Computed values

r²SCAN gives indium bismuthide [#123] (remark: doubtful) a Fermi-surface average of vF of 8.820 10⁵ m/s.
r²SCAN predicts that La3TiAl2O9 [P-3m1] has a density of states within about 0.4 eV of the Fermi energy of 0.234 states/eV per atom, a near-EF spin polarization of 81.45 % and a highest spin moment of any atom of 0.705 Bohr magnetons.
rVV10 gives Ni2CuS6 [#12] a density of states within about 0.2 eV of the Fermi energy of 0.592 states/eV per atom, a G_VRH of 19.27 GPa, a VRH-averaged elastic modulus E of 53.85 GPa and a ν (Hill average) of 0.397.
r²SCAN gives ZnHfO3 [#62] an E_form of -2.91 eV/atom.
GGA-PBEsol predicts that SrSn2Se3 [#71] (-2.4% uniaxial deformation along [010]) has a calculated band-gap energy of 0.39 eV.
PBEsol+DMFT predicts that Cs2MnF5 [#123] (remark: not the ground state) has a highest long-lived on-site d-electron moment in the paramagnetic (PM) phase of 3.918 Bohr magnetons and a largest unscreened (instantaneous) d-shell local moment of 3.969 Bohr magnetons.
PET-OMat-S (machine-learned potential) predicts that Y2Zr2Rh3 [#166] (+1% (0001) biaxial strain) has an atomic volume of 21.5 Å³ per atom.
HSE gives LaCoNiGa5 [#12] a density of states within about 0.4 eV of the Fermi energy of 0.293 states/eV per atom.
HSE predicts that Rb4TaNb3N8 [#81] (same cell size and shape as K4TaNb3N8) has a calculated lowest direct band-gap energy E_dir of 3.227 eV and an optical transition energy (median) of 6.431 eV.
Experiment gives unstrained Pb4Ga4GeS12 (P-421c) a volume of 23.43 Å³/atom (293 K, diffraction). HSE gives Pb4Ga4GeS12 [#114] (+2.4% (001) biaxial strain) an atomic volume of 25.4 Å³ per atom.
BLYP predicts that BaAu5Zn [#119] has an atomic volume of 23.2 Å³ per atom.
r²SCAN predicts that Sn5Ge4Si3 [#156] has an E_form of 0.15 eV/atom.
In experiments on Cu2CdGeS4 (Pmn21), the volume is 19.85 Å³/atom (diffraction). MACE-MPA-0 (machine-learned potential) gives copper cadmium germanium sulfide [#40] an atomic volume of 20.7 Å³ per atom.
TM predicts that lithium orthoantimonate [#139] has a directionally averaged hole effective mass (harmonic mean) of 1.238 m₀.
HSE06+D3(BJ) gives NpO2F2 [R-3m] (+3% uniaxial strain along [11-20]) an atomic volume of 15.1 Å³ per atom.
HSE gives BaSr3O3 [Imm2] (+0.5% biaxial strain in the (001) plane) a lattice parameter a of 8.192 Å, a b-axis length of 8.273 Å, a lattice parameter c of 11.47 Å, a density of 3.831 g/cm³, a ⟨dNN⟩ of 2.442 Å and a minimum first-shell coordination distance d_min of Sr of 2.400 Å.
r²SCAN predicts that LaAu2CdGa2 [#164] (+3% uniaxial deformation along [0001]) has an atomic volume of 21.4 Å³ per atom.
DFT-LDA predicts that Tl2WF6 [P-3m1] has an E_form of -2.42 eV/atom.
r²SCAN predicts that SiSe [P63mc] (remark: doubtful: it includes the strain energy of another functional's geometry) has an E_form of 0.31 eV/atom.
HSE gives YNbSe4 [#15] a calculated band-gap energy of 0.37 eV.
vdW-DF2 predicts that Cu2CdSiSe4 [#121] has an E_form of -0.39 eV/atom.
HSE gives MgHgZnTe3 [#44] an atomic volume of 32.6 Å³ per atom.
r²SCAN gives In2Ga3AlAs6 [#1] an atomic volume of 24.6 Å³ per atom.
r²SCAN predicts that PbTi3O7 [#11] has an atomic volume of 12.2 Å³ per atom.